DFT results

compound	symmetry	case	method	remark	cell volume per atom [Å³/atom]	expt.
NbW3	Immm	at 8 GPa	optB86b-vdW	-	15.9	-
pyrite-type silica	Pa-3, no. 205	-	non-SCC DFTB (tight binding)	-	7.0	SiO2 (P3221): volume = 12.56 Å³/atom (diffraction)
CuLaO₂	C2/m, no. 12	-	DFT-PBEsol	doubtful: it relaxed to a cell whose proportions differ from the given one's by over 8%	17.7	CuLaO2 (R-3m): volume = 18.10 Å³/atom (diffraction)
C₄Hf₃Nb	Pmmm, no. 47	-	vdW-DF2	-	12.8	-
HS₂Ta	R3m, no. 160	-	HSE06+D3	-	15.1	-
Ca3InO	Pm-3m	-	DFT-r2SCAN	-	23.1	-
LaLuY2O6	Pm	-1% uniaxial strain along [100]	r2SCAN+rVV10+SOC	-	13.8	-
CaF₅Pd	C2/c, no. 15	-	DFT-r2SCAN	-	15.3	-
Nb₂C (diniobium carbide)	P-3m1, no. 164	-	DFT-PBEsol	-	13.8	-
InO (indium monoxide)	I4/mmm, no. 139	+2% equibiaxial strain in (001)	MS2	-	18.7	-
Ag₃FO₄S	P-43m, no. 215	-1% uniaxial strain parallel to [110]	DFT-r2SCAN	-	13.8	-
FeB (iron monoboride)	Cmcm, no. 63	-	DFT-HSE06	doubtful	8.5	FeB (Pnma): volume = 8.23 Å³/atom (300 K, diffraction)
SrCu2Ge2	I4/mmm	-	SG4	-	18.0	-
Mo₄Ti	R-3m, no. 166	-	DFT-PBEsol	-	15.3	-
Hf₂NZn	R-3m, no. 166	-	PET-OMat-S (machine-learned potential)	-	15.6	-
Cr3Ge	Pm-3n	-	PET-OMAD-S (machine-learned potential)	-	11.6	-
MgTi₅	P-6m2, no. 187	under 5 GPa pressure	DFT-r2SCAN	-	17.2	-
In₃Ru₆TaZr₂	Cmmm, no. 65	-	DFT-HSE06	-	16.4	-
MgHg3S2Te2	Amm2	-	DFT-PBEsol	-	29.2	-
HfPdAgGa	F-43m	-	DFT-HSE06	-	16.9	-
Ta3NbMo2	P4/mmm	-	HSE12s	-	17.0	-
Al₂C₂La₃Ti₃	Fmmm, no. 69	-	PET-MAD-S 1.6 (machine-learned potential)	-	21.1	-
chalcopyrite copper gallium sulfide	-	-	HSE12s	-	19.0	volume = 18.72 Å³/atom (diffraction)
Mg3GeSe4	I-42m	-	rMS-RPBEl	-	28.5	-
InGa2Al3As4Sb2	Cm	-	PET-OMat-S (machine-learned potential)	-	26.7	-
Mg₂SiO₄ (magnesium orthosilicate)	P-3m1, no. 164	+2.4% uniaxial strain parallel to [1-100]	SevenNet-l3i5 (machine-learned potential)	-	10.9	unstrained Mg2SiO4 (Pnma): volume = 10.34 Å³/atom (diffraction)
GaLiSSe	I2₁2₁2₁, no. 24	-0.75% equibiaxial strain in (001)	DFT-PBEsol	-	21.1	-
SrMgO2	P4/nmm	-	r2SCAN-L	-	13.6	-
CdSeTe₂Zn₂	I-4m2, no. 119	-	DFT-PBEsol	-	27.9	-
Er₂O₂Sb	I4/mmm, no. 139	-	DFT-PBEsol	-	19.0	-
NbTiZn	Imm2, no. 44	-	DFT-r2SCAN	-	16.4	-
Al₃Ni₂	Immm, no. 71	+1% equibiaxial strain in (100)	r2SCAN+rVV10	-	13.1	-